Calculated properties

| compound | space group | functional | heat of formation [eV/atom] | lab value |
|---|---|---|---|---|
| hexagonal GdPbPd | P-62m, No. 189 | r2SCAN | -0.78 | - |
| hexagonal InPt2Sb | P-6m2, No. 187 | r2SCAN+rVV10 | -0.56 | - |
| Ag2AlBSe4 | I-4 | r2SCAN | -0.43 | - |
| orthorhombic Cu3O6V | Cmc21, No. 36 | r2SCAN+U+rVV10 | -1.20 | - |
| orthorhombic Cs2MnS2 | Ibam, No. 72 | r2SCAN+rVV10 | -1.37 | - |
| tetragonal Al5HfNi2 | I4/mmm, No. 139 | r2SCAN | -0.58 | - |
| orthorhombic Al4Ba7Ge9 | Fmm2, No. 42 | r2SCAN+rVV10 | -0.64 | - |
| CuCdF4 | I4/mcm | r2SCAN+rVV10 | -2.21 | - |
| orthorhombic S2Sc3Si | Immm, No. 71 | r2SCAN+rVV10 | -1.73 | - |
| B2 NiGa | Pm-3m | r2SCAN | -0.35 | formation enthalpy = -89.7 kJ/mol (give or take 0.02, by high-temperature direct synthesis calorimetry) |
| orthorhombic CuGe4Hf2 | Cmcm, No. 63 | r2SCAN | -0.46 | - |
| monoclinic La2Ni2O5 | C2/c, No. 15 | HSE06 | -2.53 | - |
| Ca2AgO2Cl2 | I4/mmm | r2SCAN+rVV10 | -2.12 | - |
| stannite CdCu2SiTe4 | - | r2SCAN | -0.23 | - |
| hexagonal Ge2Ta | P6222, No. 180 | r2SCANh | -0.23 | - |
| triclinic Ge2MnSe4 | P-1, No. 2 | r2SCAN+rVV10 | -0.40 | - |